DFT results

DFT-LDA run on Sb2SeTe2 [R3m], 2D form, 1-layer finished: computed direct gap Eg,dir = 0.856 eV; vs observed: bulk Sb2SeTe2 (alloy, R-3m): band gap = 0.42 eV (98 K, FTIR)
LAK run on δ-WN [P-6m2] finished: density of states within about 0.4 eV of the Fermi energy = 0.508 states/eV per atom
DFT-LDA run on Ga5AlN6 [P3m1], O substituting for N (site 3 of 6), 16.7% O finished: computed maximum gap around the Fermi energy = 0.852 eV, computed E_LUMO − E_HOMO = 0.000 eV
r²SCAN run on ordered CdS0.5Se0.5 [P3m1], V_Cd^{0} (next to 4 S), supercell size: 32 atoms, reference: pure elements finished: defect formation enthalpy ΔHf = 4.3 eV